Simulation summary

Al₃P₂As [I4̄m2] by DFT-PBE -> formation energy -0.62 eV per atom
LiInSi₂O₆ [Pmm2] by MACE-MPA-0 (machine-learned potential) -> formation energy -2.33 eV per atom
CoCu [P-6m2] by DFT-PBE -> formation energy 0.06 eV per atom
SnGeSi [Cm] by DFT-PBE -> formation energy 0.08 eV per atom
ordered W₀.₅Mo₀.₅O₃ [P4/mmm] by DFT-PBE -> formation energy -1.99 eV per atom
Cr₆RuIrN₂ [P4/mmm] by SevenNet-l3i5 (machine-learned potential) -> formation energy -0.33 eV per atom
MnCoSb [F4̄3m] by DFT-PBE -> formation energy -0.09 eV per atom
CrAl₂B₆ [R3̄m] by DFT (LDA) (remark: doubtful: it includes the strain energy of another functional's geometry) -> formation energy -0.18 eV per atom
TaNbTe8 [P422] by rSCAN (remark: doubtful: it includes the strain energy of another functional's geometry) -> formation energy -0.33 eV per atom
Hf₂Zr₂CN₃ [Imm2] by DFT-PBEsol -> formation energy -1.77 eV per atom
ordered K₀.₅Li₀.₅CuTe [P3̄m1] by WC -> formation energy -0.53 eV per atom
FeNiSi₂O₆ [R3̄] by DFT-PBE -> formation energy -1.64 eV per atom
zincblende cadmium sulphide [F4̄3m] by DFT-PBE -> formation energy -0.63 eV per atom; vs observed: formation enthalpy = -0.7651 eV/atom (powder, 298 K, oxide melt drop solution calorimetry)
HfSnSi₂O₈ [Immm] by DFT-r2SCAN -> formation energy -2.74 eV per atom
HfSi₅N₈ [Pm] by DFT (LDA) (remark: doubtful: it includes the strain energy of another functional's geometry) -> formation energy -1.35 eV per atom
LaYAl₂O₆ [P3m1] by DFT-PBEsol -> formation energy -2.88 eV per atom
AuGaSeTe [P6̄m2] by PBE+D3(BJ) -> formation energy 0.02 eV per atom
LaTaO₂Te₂ [R3̄m] by SevenNet-l3i5 (machine-learned potential) -> formation energy -1.49 eV per atom
TiGeO₄ [F4̄3m] by DFT-PBE (remark: doubtful) -> formation energy -2.27 eV per atom
PbGeCSi [R3m] by revPBE -> formation energy 0.32 eV per atom
LiCo₆In₃Sb₃ [P6̄m2] by DFT-PBEsol -> formation energy -0.07 eV per atom
In₅GaN₆ [P3m1] by DFT (LDA) -> formation energy -0.24 eV per atom
PbZnTe₂ [R3̄m] by RPBE (remark: doubtful: it includes the strain energy of another functional's geometry) -> formation energy -0.26 eV per atom
Hf₃ZrTi₂N₆ [C2/m] by optB88-vdW -> formation energy -2.07 eV per atom
MgCuBiBr [P4/mmm] by PET-OMat-S (machine-learned potential) -> formation energy -0.13 eV per atom
Bi3SbSeTe5 [Cm] by r2SCAN+rVV10 (remark: doubtful: it includes the strain energy of another functional's geometry) -> formation energy -0.25 eV per atom
Ti2Sn3S5Se5 [P3m1] by DFT (LDA) -> formation energy -0.79 eV per atom
Pb4S2SeTe [Pm] by revTPSS (remark: doubtful: it includes the strain energy of another functional's geometry) -> formation energy -0.47 eV per atom
NaSbTe₂ [P4/mmm] by DFT-PBE -> formation energy -0.35 eV per atom
PtPdNi₄ [R3̄m] by PET-OMat-S (machine-learned potential) -> formation energy 0.30 eV per atom
Hf3GeO8 [Pmmm] by DFT-PBEsol -> formation energy -3.11 eV per atom
Sn₂HfSiO₈ [Cmm2] by MACE-MPA-0 (machine-learned potential) -> formation energy -2.46 eV per atom